When Ga incorporated on the Zn sublattice (GaZn) in LiNbO3-type ZnTiO3 (R3c) (1 out of 8) is calculated with PBEsol, the cell length a is 5.071 Å, the c-axis lattice parameter is 13.74 Å, the doped-site bond distance d_avg, averaged over the 6 nearest neighbours is 2.010 Å and the relative change in volume per atom is -0.222 %. We ran TPSS on a (11-20) slab of ordered AlP0.5As0.5 (R3m) (11.9 Å thick film) and found that its calculated bandgap is 1.19 eV. We ran SCAN on neutral Li on the Al site (LiAl) (site 1 of 2) in Li2AgAl3O6 (C2/m) (supercell size: 36 atoms) and found that its largest atomic spin magnetic moment is 0.315 Bohr magnetons. In the lab, Na2CO3 (C2/m) shows a volume of 11.56 Å³/atom (295 K, diffraction). When Na2CO3 (C2/m) is calculated with MACE-MPA-0 (machine-learned potential), the average volume per atom is 12.2 A^3/atom. When Ag incorporated on the Ca sublattice (AgCa) in CaMgF4 (P4/mmm) (1 out of 4) is calculated with MACE-MPA-0 (machine-learned potential), the substitutional energy is 8.34 eV. When Sn incorporated on the As sublattice (SnAs) in ordered AlSb0.5As0.5 (P-4m2) (1 out of 8) is calculated with PBE+D3(BJ) (remark: doubtful: it includes the strain energy of another functional's geometry), the substitutional energy is 1.70 eV. When Ta substituting for Hf (next to 2 C and 4 N) in Hf2CN (P-1) (1 in 16) is calculated with r2SCAN, the cell length a is 3.239 Å, the b lattice parameter is 5.597 Å, the c-axis lattice parameter is 5.602 Å, the doped-site bond distance d_avg, averaged over the 6 nearest neighbours is 2.264 Å and the relative change in volume per atom is -0.689 %. When a neutral B interstitial (B_i) in alpha-B (48-atom supercell, referenced to the pure elements) is calculated with PET-OMAD-S (machine-learned potential), the energy of formation is 2.93 eV. When a (010) slab of FeCo2Pt (C2/m) (5.2 Å thick film) is calculated with LDA, the density of states within about 0.2 eV of the Fermi energy is 1.161 states/eV per atom, the electron spin polarization in an energy window around E_F is -61.44 % and the largest atomic spin magnetic moment is 2.844 Bohr magnetons. We ran PBEsol on a (11-20) slab of ordered Ga0.5Al0.5As (R3m) (10.0 Å thick film) and found that its EA is 4.48 eV. When a sheet of rhombohedral BiI3 (R-3) (2 layers) is calculated with r2SCAN+D3(BJ), the mean NN distance is 3.089 Å, the z_max − z_min of the atomic positions is 10.65 Å and the mean layer spacing is 7.031 Å. We ran PET-MAD-S 1.6 (machine-learned potential) on a (10-10) slab of TiNbC2 (R-3m) (3.6 Å thick film) and found that its surface energy σ is 3.08 J m-2. We ran MACE-MPA-0 (machine-learned potential) on HfTiNbN3 (I4mm) and found that its elastic stiffness c44 is 74.07 GPa, its Poisson's ratio (Voigt–Reuss–Hill average) is 0.321, its isotropic aggregate V_P is 6.726 km s⁻¹, its aggregate shear-wave velocity V_S is 3.456 km s⁻¹ and its Debye temperature Θ_D from the average sound velocity is 520.0 K. We ran BLYP on CaMgCdS3 (P-62m) and found that its formation energy is -1.40 eV atom⁻¹. We ran r2SCAN on Pb incorporated on the In sublattice (PbIn) (next to 6 Te) in In2GaTe2Se (P3m1) (25% Pb doping) and found that its density of states within about 0.4 eV of the Fermi energy is 0.304 states/eV per atom. We ran PBE on a (010) slab of ordered ZrSi0.5Ge0.5 (P2_1/m) (7.7 Å thick film) and found that its work function Φ is 3.53 eV. We ran vdW-DF-C09 on Nb substituting for Mo in W5Mo2 (I4/mmm) (25% Nb) and found that its density of states within about 0.4 eV of the Fermi energy is 0.482 states/eV per atom. We ran HSE06 on a (010) slab of AlBN2 (Pmc2_1) (20.1 Å thick film) and found that its ionization potential (IP) is 6.04 eV. We ran RPBE on RhCo4 (I4/m) (remark: doubtful: it includes the strain energy of another functional's geometry) and found that its formation energy is 0.08 eV atom⁻¹. We ran AM05 on ordered Si0.875Ge0.125 (R3) (remark: doubtful: it includes the strain energy of another functional's geometry) and found that its formation energy is 0.13 eV atom⁻¹. When a (110) slab of BaFe2S3 (Cmcm) (20.3 Å thick film) is calculated with r2SCAN (remark: doubtful), the work function Φ is 3.50 eV. We ran PET-OMat-S (machine-learned potential) on a (111) slab of MoCo3 (Pm-3m) (8.2 Å thick film) and found that its surface energy σ is 2.34 J m-2. We ran PBEsol on a (101) slab of PdPb2 (I4/mcm) (11.1 Å thick film) and found that its mean NN distance is 2.840 Å, its z_max − z_min of the slab's atomic positions is 9.480 Å and its shortest interatomic distance d_min is 2.738 Å. When MnFe2Co (P4mm) is calculated with PBEsol, the average volume per atom is 10.9 A^3/atom.